| crystal | space group | system | theory | result | experiment |
|---|---|---|---|---|---|
| Gd4Si2O7S3 | I4_1/amd | - | DFT-r2SCAN | volume 15.0 Å³ per atom | volume = 14.93 Å³/atom (diffraction) |
| IrRh2RuLa6 | R3 | - | DFT-r2SCAN | unscreened plasma energy of free electrons 2.66 eV; least unscreened plasma energy over polarisations 2.48 eV; lowest plasmon 9.89 eV; sunlight absorbed by an opaque piece 47 %; daylight through a 10 nm film 24 %; width of hyperbolic range 0.00 eV | - |
| AuPdSb4 | P2_1/c | 121Sb Mössbauer spectroscopy | DFT-r2SCAN | mean isomer shift against InSb -1.59 mm/s | - |
| AuKI3 | P2_1/c | - | r2SCAN+rVV10 shifted to the HSE06 gap | refractive index at long wavelengths 3.28; electronic permittivity 10.7; refractive index at 589 nm 1.97; birefringence at long wavelengths 2.065; birefringence at 589 nm 1.390; onset of direct absorption at 1 per μm 0.87 eV | - |
| Tc2AcO8I | P-3m1 | - | DFT-r2SCAN | mean electron mass 1.70 electron masses | - |
| Fe3CaSi2 | P6_3/mmc | - | DFT-r2SCAN | elastic constant (C11) 224 GPa; elastic constant (C12) 93.2 GPa; elastic constant (C13) 29.3 GPa; elastic constant (C33) 151 GPa; elastic constant (C44) 52.2 GPa | - |
| OsBr2Cl2 | Cmmm | - | r2SCAN+rVV10 shifted to the HSE06 gap | theoretical onset above band gap 0.27 eV; onset of direct absorption at 10 per μm 2.46 eV; direct absorption at 589 nm 1.8 per μm; efficiency of an ideal solar cell 0.5 μm thick by direct absorption 18.3 % | - |
| CoTa4B | P4/mcc | - | DFT-r2SCAN | shear modulus 131 GPa; Young's modulus 334 GPa; Poisson ratio 0.27; density 15.2 g/cm³; hydrostatic bulk modulus 247 GPa; universal anisotropy index 0.12 | - |